DFT results

| Formula | Space group | System | Method | Remark | Result | observed |
|---|---|---|---|---|---|---|
| wurtzite AlN co-doped with Mg (12.5% of cation sites) and W (4.17% of cation sites) | - | no applied stress, one SQS realization with cell contents Al$_{40}$Mg$_6$W$_2$N$_{48}$ | DFT-LDA | not checked against measurements | cell parameter a 3.142 Å; unit-cell parameter c 4.957 Å | - |
| InNbS$_2$ | No. 187 | - | r2SCAN meta-GGA | - | unit-cell edge length a 3.325 Å; c-axis length 8.714 Å | - |
| NiAs-type PtBi | - | - | RPBE | - | unit-cell edge length a 4.461 Å; c-axis length 5.615 Å | a = 4.315, c = 5.49 Å (NiAs type, powder, 298 K, X-ray diffraction) |
| In-doped wurtzite Al$_{0.83}$Sc$_{0.17}$N with In on 2.08% of cation sites | - | no applied stress, one SQS realization with cell contents Al$_{39}$Sc$_8$InN$_{48}$ | r²SCAN+rVV10 | not checked against measurements | cell parameter a 3.185 Å; unit-cell parameter c 5.026 Å | - |
| polar orthorhombic (Pca21) ZrO$_2$ with Ce on 6.25% of the cation sites | - | (111) layer biaxially strained by +3%, one Zr$_{30}$Ce$_2$O$_{64}$ quasirandom cell, no configurational averaging | DFT-LDA | not checked against measurements | cell parameter a 5.289 Å; cell length b 5.110 Å; unit-cell parameter c 5.107 Å | - |
| layered hexagonal phase of AlN containing lithium at 4.17% and vanadium at 4.17% of the cation sites, constrained to stay flat | - | no applied stress, one SQS realization with cell contents Al$_{44}$Li$_2$V$_2$N$_{48}$ | DFT (PBEsol) | not checked against measurements | cell parameter a 3.303 Å; unit-cell parameter c 4.154 Å | - |
| polar orthorhombic (Pca21) HfO$_2$ with Si on 6.25% of the cation sites | - | (111) layer biaxially strained by -1%, one Hf$_{30}$Si$_2$O$_{64}$ quasirandom cell, no configurational averaging | r²SCAN+rVV10 | not checked against measurements | cell parameter a 5.257 Å; cell length b 4.972 Å; unit-cell parameter c 5.011 Å | - |
| lanthanum-doped AlN, hexagonal BN-like polymorph with planarity enforced, 16.7% cation-site doping | - | epitaxial constraint: wurtzite-phase (0001), biaxial strain +2%, single quasirandom configuration, Al$_{40}$La$_8$N$_{48}$ | DFT (PBEsol) | not checked against measurements | cell parameter a 3.316 Å; unit-cell parameter c 4.791 Å | - |
| FE-phase HfO$_2$ (Pca21) with [Al] = 12.5% of cation sites, compensating [V_O] = 3.12% of O sites and the dopants filling consecutive cation c-planes one by one | - | no external stress, supercell composition Hf$_{28}$Al$_4$O$_{62}$ | r2SCAN meta-GGA | not checked against measurements | cell parameter a 5.244 Å; cell length b 5.002 Å; unit-cell parameter c 5.029 Å | - |
| polar orthorhombic (Pca21) HfO2 | - | (111) film at +2% biaxial strain | r²SCAN+rVV10 | not checked against measurements | cell parameter a 5.281 Å; cell length b 5.060 Å; unit-cell parameter c 5.076 Å | - |
| zinc blende Al0.67Sc0.33N with In on 16.7% of the cation sites | - | stress-free, one quasi-random Al24Sc16In8N48 cell | DFT-LDA | not checked against measurements | cell parameter a 4.590 Å | - |
| ScPdSn | P-62c | - | r2SCAN meta-GGA | - | unit-cell edge length a 7.491 Å; c-axis length 7.193 Å | a = 7.475 Å (X-ray diffraction) |
| (La, H) co-doped anatase TiO$_2$ (2 La_Ti + 2 H_i in 8 f.u.) | - | stress-free P$\bar{1}$ cell, most stable atomic arrangement found, axes from the ideal anatase unit cell (a ≤ b) | DFT (PBEsol) | not checked against measurements; the anatase cell is partly reconstructed | lattice parameter along the a axis 3.729 Å; unit-cell dimension b 3.976 Å; c-axis length 10.870 Å; volume per f.u. 39.49 Å^3; largest absolute difference between a cell angle and 90° 10.6 ° | - |
| polar orthorhombic (Pca21) ZrO$_2$ | - | (101) thin film under +3% biaxial strain | DFT (PBEsol) | not checked against measurements | cell parameter a 5.276 Å; cell length b 5.202 Å; unit-cell parameter c 5.079 Å | - |
| anatase TiO2 with 4 interstitial H and 1 Ti vacancy in 16 formula units | - | stress-free P$\bar{4}$ cell, most stable atomic arrangement found, axes from the ideal anatase unit cell (a ≤ b) | DFT (PBEsol) | not checked against measurements | lattice parameter along the a axis 3.765 Å; unit-cell dimension b 3.765 Å; c-axis length 9.601 Å; volume per f.u. 34.02 Å^3 | - |
| gallium-doped AlN, hexagonal BN-like polymorph with planarity enforced, 50% cation-site doping | - | no applied stress, one SQS realization with cell contents Al$_{24}$Ga$_{24}$N$_{48}$ | DFT (PBEsol) | - | cell parameter a 3.304 Å; unit-cell parameter c 4.429 Å | - |